When Nb$_3$Mo$_3$AgAl in Pmm2, no. 25 is calculated with DFT-r2SCAN, the volume per atom is 16.5 Å3/atom.
We ran DFT-PBE on NiAs-type MnSe and found that its volume per atom is 19.2 Å3/atom. When MnSe (P63mc) is measured, the volume is 24.70 Å³/atom (diffraction).
When Ti5C2N3 in C2/m (+1.5% biaxial strain in the (001) plane) is calculated with DFT-r2SCAN, the volume per atom is 10.0 Å3/atom.
When delta-AuSn in P63/mmc is calculated with PET-MAD-S 1.6 (machine-learned potential), the volume per atom is 23.0 Å3/atom. In experiments on it, the volume is 22.35 Å³/atom (diffraction).
We ran DFT (LDA) on cubic GaSb and found that its volume per atom is 27.8 Å3/atom.
We ran MACE-MPA-0 (machine-learned potential) on SmS in Fm$\bar{3}$m, no. 225 and found that its volume per atom is 22.8 Å3/atom. In the lab, it shows a volume of 23.15 Å³/atom (diffraction).
We ran GFN1-xTB (tight binding) on TaSi$_3$C$_4$ in P3m1, no. 156 and found that its volume per atom is 11.9 Å3/atom.
We ran CHGNet 0.3.0 (machine-learned potential) on Mg$_3$CdO$_4$ in Pm$\bar{3}$m, no. 221 and found that its volume per atom is 11.0 Å3/atom.
We ran rev-vdW-DF2 on SnGeO$_2$ in P4/nmm, no. 129 (uniaxial [110] strain of +1%) and found that its volume per atom is 16.2 Å3/atom.
We ran DFT (LDA) on Ga$_5$AlN$_6$ in Pm, no. 6 and found that its volume per atom is 11.0 Å3/atom.
When MgPbO$_2$ in P4/nmm, no. 129 (uniaxial [001] strain of +1.6%) is calculated with DFT (LDA), the volume per atom is 17.5 Å3/atom.
We ran PET-MAD-S 1.6+D3(BJ) (machine-learned potential) on Be$_2$Zn$_2$S$_3$Se in P3m1, no. 156 and found that its volume per atom is 17.4 Å3/atom.
When cubic BaTiO$_3$ in Pm$\bar{3}$m, no. 221 ((110) in-plane biaxial strain of -4.5%) is calculated with rigid-ion Morse (force field), the volume per atom is 12.1 Å3/atom. Experiment gives unstrained BaTiO3 (Pm-3m) a volume of 13.14 Å³/atom (298 K, diffraction).
When HfZr$_2$TiO$_8$ in I$\bar{4}$2m, no. 121 (uniaxial [001] strain of -1.6%) is calculated with DFT-PBE, the volume per atom is 11.1 Å3/atom.
We ran DFT-PBEsol on HfTiO4 in I41/amd and found that its volume per atom is 12.0 Å3/atom.
When GeBiGa3Te7 in P3m1 is calculated with rVV10, the volume per atom is 30.1 Å3/atom.
When HfSnO4 in I41/a is calculated with DFT-PBEsol, the volume per atom is 11.2 Å3/atom.
When Li2BaTa2O7 in I4/mmm is calculated with DFT-PBEsol, the volume per atom is 12.0 Å3/atom.
We ran DFT (LDA) on GeScSb$_3$Te$_7$ in P3m1, no. 156 and found that its volume per atom is 29.7 Å3/atom.
When monoclinic ZrO$_2$ ((001) in-plane biaxial strain of -0.75%) is calculated with DFT-PBE, the volume per atom is 11.9 Å3/atom. Measurements on unstrained ZrO2 (P21/c) find a volume of 11.70 Å³/atom (diffraction).
When MnSO$_4$ in Cmcm, no. 63 (spin-polarized, FM) is calculated with DFT-r2SCAN, the volume per atom is 12.0 Å3/atom. As measured, MnSO4 (Cmcm) has a volume of 12.09 Å³/atom (diffraction).
When CuMnO$_2$ in P$\bar{1}$, no. 2 (pressure: 5 GPa) is calculated with DFT-PBEsol, the volume per atom is 10.7 Å3/atom. As measured, CuMnO2 (C2/m) at ambient pressure has a volume of 11.38 Å³/atom (diffraction).
When WMoN2 in P-3m1 (+1.5% uniaxial strain along [1-100]) is calculated with DFT-PBEsol, the volume per atom is 10.0 Å3/atom.
When WSiC2 in I-42d (+1% biaxial strain in the (001) plane) is calculated with DFT-PBEsol, the volume per atom is 11.7 Å3/atom.
When CaVS$_3$ in P4mm, no. 99 is calculated with DFT-PBEsol, the volume per atom is 21.3 Å3/atom.
We ran DFT-PBEsol on Hf$_3$AuZn$_2$ in P$\bar{3}$m1, no. 164 and found that its volume per atom is 17.9 Å3/atom.
When In$_2$GaAlS$_6$ in P$\bar{6}$m2, no. 187 is calculated with DFT-PBEsol, the volume per atom is 20.6 Å3/atom.
When Pb2ZrTiO6 in P4/mmm (at 5 GPa) is calculated with DFT-PBEsol, the volume per atom is 12.8 Å3/atom.
When In4BP5 in Cm (-2% biaxial strain in the (001) plane) is calculated with DFT-PBE, the volume per atom is 22.3 Å3/atom.
We ran SevenNet-0 (machine-learned potential) on Sc$_2$Ga$_2$SiO$_8$ in C2/m, no. 12 and found that its volume per atom is 11.9 Å3/atom.
We ran revPBE on Ba$_2$InNbO$_6$ in P4/mmm, no. 123 ((001) in-plane biaxial strain of +1%) and found that its volume per atom is 15.6 Å3/atom.
When BaSrHfNbO$_6$ in F$\bar{4}$3m, no. 216 is calculated with DFT-r2SCAN, the volume per atom is 13.9 Å3/atom.